Computed values

Compound & Space group & System & experimental value & Functional & Result \\
\hline
low quartz (silicon dioxide) & - & +1.5% shear strain between [0001] and [11-20] & - & BKS (force field) & elastic strain energy 0.448 meV atom⁻¹; shearing stress 0.755 GPa \\
gadolinium vanadate (GdVO$_{4}$) & I4$_{1}$/amd, tetragonal & +0.5% uniaxial strain along [110] & unstrained GdVO4 (I41/amd): volume 13.63 Å³/atom (diffraction) & DFT-PBEsol & atomic volume 13.6 Å³ per atom \\